- LuNaS2 [R-3m], +1.5% (0001) biaxial strain: PET-MAD-S 1.6 (machine-learned potential) volume per atom 22 Å^3/atom; vs observed: unstrained LuNaS2 (R-3m): volume 21.69 Å³/atom (300 K, diffraction)
- GaCuI4 [I-4]: N12 (remark: doubtful: it relaxed to a cell whose proportions differ from the given one's by over 8%) volume per atom 41 Å^3/atom; vs observed: volume 35.91 Å³/atom (diffraction)
- RbSnSb [R3m]: DFT (PBEsol) volume per atom 38 Å^3/atom
- ZnMgS2 [R3m]: DFT (r2SCAN) volume per atom 21 Å^3/atom